DFT results

Pt3SSe2Te3, isolated sheet | rev-vdW-DF2 | unit-cell edge length a: 3.892 angstrom | mean nearest-neighbour distance: 2.596 angstrom | height difference Δz between the highest and lowest atoms: 13.12 angstrom
SiGe (space group R-3m, #166) | GGA-PBE | unit-cell edge length a: 3.967 angstrom | lattice constant c: 19.45 angstrom | theoretical density: 3.785 g/cm^3 | mean nearest-neighbour distance: 2.420 angstrom | shortest center-to-vertex distance in the Ge coordination polyhedron: 2.431 angstrom | d_max from Ge to its first coordination shell: 2.452 angstrom
Cd3HgS4 (space group P3m1, #156) | r2SCAN meta-GGA | unit-cell edge length a: 4.177 angstrom | lattice constant c: 13.58 angstrom | theoretical density: 5.390 g/cm^3 | mean nearest-neighbour distance: 2.551 angstrom
Gd4NiGa (space group F-43m, #216) | PBE+U | unit-cell edge length a: 13.51 angstrom
CuAl2-type Zr2Ni | r2SCAN meta-GGA | unit-cell edge length a: 6.469 angstrom | lattice constant c: 5.245 angstrom | theoretical density: 7.298 g/cm^3 | mean nearest-neighbour distance: 2.708 angstrom | shortest center-to-vertex distance in the Ni coordination polyhedron: 2.622 angstrom | d_max from Ni to its first coordination shell: 2.751 angstrom [observed: a = 6.487, c = 5.266 Å (diffraction), density = 7.234 g/cm³ (single crystal, 293 K)]
HfZr2TiO8 (space group P-4m2, #115) | GGA-PBE | unit-cell edge length a: 3.566 angstrom | lattice constant c: 10.55 angstrom | theoretical density: 6.648 g/cm^3 | mean nearest-neighbour distance: 2.031 angstrom | shortest center-to-vertex distance in the Zr coordination polyhedron: 2.041 angstrom | d_max from Zr to its first coordination shell: 2.051 angstrom
Mg2NiOF4 (space group Cmc2_1, #36) | PBE+U | unit-cell edge length a: 3.824 angstrom | unit-cell edge length b: 10.01 angstrom | lattice constant c: 10.27 angstrom
ilmenite CoMnO3 | GGA-PBEsol | unit-cell edge length a: 4.813 angstrom | lattice constant c: 13.65 angstrom | theoretical density: 5.889 g/cm^3 | mean nearest-neighbour distance: 1.872 angstrom [observed: a = 4.933, c = 13.71 Å (ilmenite, 298 K)]
Ba2YCu3O8 (space group P4/mmm, #123), biaxial ε_∥ = -1%, (001) plane | r2SCAN meta-GGA | unit-cell edge length a: 3.847 angstrom | lattice constant c: 11.52 angstrom | theoretical density: 6.647 g/cm^3 | mean nearest-neighbour distance: 2.092 angstrom | shortest center-to-vertex distance in the Ba coordination polyhedron: 2.720 angstrom | d_max from Ba to its first coordination shell: 2.743 angstrom
Sn2SSe (space group Pmn2_1, #31), biaxial ε_∥ = -1.5%, (010) plane | rev-vdW-DF2 | unit-cell edge length a: 4.050 angstrom | unit-cell edge length b: 11.60 angstrom | lattice constant c: 4.337 angstrom | theoretical density: 5.677 g/cm^3 | mean nearest-neighbour distance: 2.716 angstrom | shortest center-to-vertex distance in the S coordination polyhedron: 2.639 angstrom
AgIn2 (space group R3m, #160), [11-20] axis strained uniaxially by +1.5% | GGA-PBE (remark: doubtful: the cells may differ in a second way, such as a distortion that only some of them made, so their differences needn't come from the stated change) | unit-cell edge length a: 3.419 angstrom | lattice constant c: 21.15 angstrom | theoretical density: 7.799 g/cm^3 | mean nearest-neighbour distance: 2.919 angstrom | shortest center-to-vertex distance in the In coordination polyhedron: 2.919 angstrom | d_max from In to its first coordination shell: 3.920 angstrom
CdCo2O3 (space group C2/m, #12), biaxial ε_∥ = +2%, (001) plane | GGA-PBE | unit-cell edge length a: 5.656 angstrom | unit-cell edge length b: 3.198 angstrom | lattice constant c: 7.226 angstrom | theoretical density: 7.072 g/cm^3 | mean nearest-neighbour distance: 2.131 angstrom | shortest center-to-vertex distance in the Cd coordination polyhedron: 2.372 angstrom
Sr3P4 (space group Fdd2), +4.5% uniaxial strain along [001] | GGA-PBEsol | unit-cell edge length a: 14.06 angstrom | unit-cell edge length b: 16.99 angstrom | lattice constant c: 6.054 angstrom | theoretical density: 3.553 g/cm^3 | mean nearest-neighbour distance: 2.576 angstrom | shortest center-to-vertex distance in the P coordination polyhedron: 2.237 angstrom [observed: Sr3P4 (Fdd2): a = 14.3, b = 17.372, c = 5.839 Å (diffraction, on the paper's own axes)]
Mg4GeSiO8 (space group P3m1, #156) | r2SCAN meta-GGA | unit-cell edge length a: 5.955 angstrom | lattice constant c: 4.856 angstrom | theoretical density: 3.629 g/cm^3 | mean nearest-neighbour distance: 1.802 angstrom
La4YLuO9 (space group Cm, #8), biaxial ε_∥ = +0.5%, (100) plane | GGA-PBEsol | unit-cell edge length a: 13.45 angstrom | unit-cell edge length b: 3.864 angstrom | lattice constant c: 8.934 angstrom | theoretical density: 7.099 g/cm^3 | mean nearest-neighbour distance: 2.293 angstrom | shortest center-to-vertex distance in the Y coordination polyhedron: 2.213 angstrom
HfPtSe4 (space group P2/m, #10), biaxial ε_∥ = +2%, (100) plane | PBE+D3(BJ) | unit-cell edge length a: 5.775 angstrom | unit-cell edge length b: 3.816 angstrom | lattice constant c: 6.222 angstrom | theoretical density: 8.357 g/cm^3 | mean nearest-neighbour distance: 2.582 angstrom | shortest center-to-vertex distance in the Hf coordination polyhedron: 2.661 angstrom
W3MoO12 (space group Cm, #8), [100] axis strained uniaxially by -2.4% | r2SCAN meta-GGA | unit-cell edge length a: 10.47 angstrom | unit-cell edge length b: 10.80 angstrom | lattice constant c: 3.949 angstrom | theoretical density: 6.243 g/cm^3 | mean nearest-neighbour distance: 1.785 angstrom | shortest center-to-vertex distance in the Mo coordination polyhedron: 1.719 angstrom
TaNb2VO10 (space group Pm, #6), [010] axis strained uniaxially by +2.4% | GGA-PBE | unit-cell edge length a: 3.986 angstrom | unit-cell edge length b: 3.884 angstrom | lattice constant c: 12.61 angstrom | theoretical density: 4.916 g/cm^3 | mean nearest-neighbour distance: 1.840 angstrom | shortest center-to-vertex distance in the Ta coordination polyhedron: 1.847 angstrom
Co7GeSi (space group P3m1, #156), under 6 GPa pressure | GGA-PBE | unit-cell edge length a: 3.934 angstrom | lattice constant c: 7.272 angstrom | theoretical density: 8.746 g/cm^3 | mean nearest-neighbour distance: 2.349 angstrom | shortest center-to-vertex distance in the Co coordination polyhedron: 2.295 angstrom | d_max from Co to its first coordination shell: 2.955 angstrom
perovskite-type Mn4C (space group Pm-3m) | GGA-PBE (remark: doubtful) | unit-cell edge length a: 3.772 angstrom | theoretical density: 7.169 g/cm^3 | mean nearest-neighbour distance: 2.042 angstrom | shortest center-to-vertex distance in the Mn coordination polyhedron: 1.886 angstrom | d_max from Mn to its first coordination shell: 2.667 angstrom [observed: a = 3.873 Å (X-ray powder diffraction)]
W2Mo2Se7Te (space group Cm), +1.5% biaxial strain in the (100) plane | r2SCAN+rVV10 | unit-cell edge length a: 27.07 angstrom | unit-cell edge length b: 3.383 angstrom | lattice constant c: 5.852 angstrom | theoretical density: 7.869 g/cm^3 | mean nearest-neighbour distance: 2.552 angstrom | shortest center-to-vertex distance in the Se coordination polyhedron: 2.526 angstrom
CaNi2Ga9 (space group P6/mmm) | GGA-PBE | unit-cell edge length a: 7.976 angstrom | lattice constant c: 3.898 angstrom
Cs3YBr6 (space group Fm-3m, #225) | r2SCAN meta-GGA | unit-cell edge length a: 12.32 angstrom | theoretical density: 3.438 g/cm^3 | mean nearest-neighbour distance: 3.156 angstrom | shortest center-to-vertex distance in the Cs coordination polyhedron: 3.379 angstrom | d_max from Cs to its first coordination shell: 4.365 angstrom
WMoTe4 (space group P-6m2, #187) | PBE+D3(BJ) | unit-cell edge length a: 3.497 angstrom | lattice constant c: 13.71 angstrom | theoretical density: 9.036 g/cm^3 | mean nearest-neighbour distance: 2.720 angstrom
FeB-type titanium monosilicide, [010] axis strained uniaxially by -3.6% | GGA-PBE | unit-cell edge length a: 6.649 angstrom | unit-cell edge length b: 3.516 angstrom | lattice constant c: 5.034 angstrom | theoretical density: 4.287 g/cm^3 | mean nearest-neighbour distance: 2.466 angstrom | shortest center-to-vertex distance in the Si coordination polyhedron: 2.374 angstrom [observed: TiSi (Pnma): a = 6.55, b = 3.64, c = 4.99 Å (published cell of synthetic TiSi, on the paper's own axes); unstrained TiSi (FeB type, Pnma): density = 4.34 g/cm³]
TiWO5 (space group Pmn2_1, #31), biaxial ε_∥ = +0.75%, (100) plane | GGA-PBE | unit-cell edge length a: 3.797 angstrom | unit-cell edge length b: 3.948 angstrom | lattice constant c: 12.79 angstrom | theoretical density: 5.400 g/cm^3 | mean nearest-neighbour distance: 1.815 angstrom | shortest center-to-vertex distance in the W coordination polyhedron: 1.772 angstrom
zinc pyroarsenate (Zn2As2O7) (space group C2/m, #12) | GGA-PBE | unit-cell edge length a: 6.813 angstrom | unit-cell edge length b: 8.598 angstrom | lattice constant c: 4.886 angstrom | theoretical density: 4.720 g/cm^3 | mean nearest-neighbour distance: 1.780 angstrom | conventional-cell β: 105.2 deg
Pb2FeTaO6 (space group Fm-3m), spins ferromagnetic | r2SCAN meta-GGA | unit-cell edge length a: 8.000 angstrom | theoretical density: 9.692 g/cm^3 | mean nearest-neighbour distance: 2.156 angstrom
Ga3Al2Sb5 (space group R3m, #160), [1-100] axis strained uniaxially by -1.5% | GGA-PBEsol | unit-cell edge length a: 4.296 angstrom | lattice constant c: 53.24 angstrom | theoretical density: 5.053 g/cm^3 | mean nearest-neighbour distance: 2.641 angstrom | shortest center-to-vertex distance in the Sb coordination polyhedron: 2.636 angstrom | d_max from Sb to its first coordination shell: 2.671 angstrom
WMoS2Se2 (space group Pm) | r2SCAN+D3(BJ) | unit-cell edge length a: 5.595 angstrom | unit-cell edge length b: 3.234 angstrom | lattice constant c: 12.79 angstrom | theoretical density: 7.207 g/cm^3 | mean nearest-neighbour distance: 2.443 angstrom | conventional-cell β: 90.85 deg
Co2Cr3MnO8 (space group R-3m, #166) | PBE+U | unit-cell edge length a: 5.998 angstrom | lattice constant c: 14.70 angstrom
Ge2Si5C5 (space group P3m1, #156), under 1 GPa pressure | r2SCAN meta-GGA | unit-cell edge length a: 2.966 angstrom | lattice constant c: 19.63 angstrom | theoretical density: 3.839 g/cm^3 | mean nearest-neighbour distance: 1.909 angstrom